Simulation summary

Crystal & Space group & Functional & V/N [Å³/atom] & lab value \\
\hline
orthorhombic CaLuNi$_{2}$Ge$_{4}$ & Amm2, No. 38 & r²SCAN & 17.5 & - \\
cubic AgAl & P2$_{1}$3, No. 198 & r²SCAN & 16.6 & AgAl (R-3m): volume = 17.18 Å³/atom (diffraction) \\
LaGaO3 & Pm-3m & HSE & 11.6 & LaGaO3 (Pnma): volume = 11.78 Å³/atom (diffraction) \\
trigonal Ba$_{2}$H$_{3}$I & P$\bar{3}$m1, No. 164 & r²SCAN & 23.8 & - \\